Calculated properties

barium indium selenide Ba2In2Se5 [Pbca, no. 61] by rVV10 => unit-cell edge length a 12.429 Å, length of lattice vector b 13.821 Å, cell parameter along the c axis 13.372 Å; vs expt.: a = 12.225, b = 13.657, c = 13.182 Å (diffraction, on the paper's own axes)
YCu intermetallic [Pm-3m, no. 221] by PBE+D3 => V/N 20 Å³/atom
Mg2Cu intermetallic [Fddd, no. 70] by optB86b-vdW => V/N 18 Å³/atom; vs expt.: volume 18.22 Å³/atom (diffraction)
Cd2Re2O7 [Fd-3m] by r2SCAN meta-GGA => longitudinal sound velocity 5.82 km/s, transverse speed of sound 3.19 km/s, θ_Debye 460 K; vs expt.: Debye temperature 458 K
γ-Ag2WO4 [Fd-3m] by HSE06, corrected for spin-orbit coupling => calculated band gap E_g 3.3 eV; vs expt.: band gap 3.21 eV (powder, diffuse reflectance)
rock salt AgBr [Fm-3m, no. 225] by revTPSS (remark: without LO-TO splitting) => highest-frequency Γ mode without LO–TO splitting 87 cm^-1; vs expt.: highest zone-centre phonon 85 cm⁻¹ (25 K, far-infrared reflection)
lead bismuth vanadium oxide Pb3BiV3O12 [Cc, no. 9] by HSE06+D3 => E_form -1.9 eV atom⁻¹
Mn7SiO12 [I4_1/acd, no. 142] by HSE06 hybrid DFT => G (polycrystalline average) 76.3 GPa, E (polycrystalline average) 202 GPa, orientation-averaged Poisson's ratio 0.323, elastic stiffness constant C11 286 GPa, elastic stiffness constant C12 134 GPa, elastic stiffness constant C13 138 GPa
CuAl2-type Mn2B by vdW-DF-cx (remark: in its own antiferromagnetic order) => net magnetic moment μ 0.0 Bohr magnetons per atom
BaV2O8Se [Pnma, no. 62] by vdW-DF3-opt2 => V/N 14 Å³/atom; vs expt.: volume 14.02 Å³/atom (296 K, diffraction)
rubidium iron molybdenum oxide RbFeMo2O8 [P-3m1, no. 164] by HSE06+D3 (remark: D3 may have made this false) => calculated band gap E_g 3.9 eV
MnPS3 [C2/m, no. 12] by optB88-vdW (remark: in its own antiferromagnetic order) => net magnetic moment μ 0.0 Bohr magnetons per atom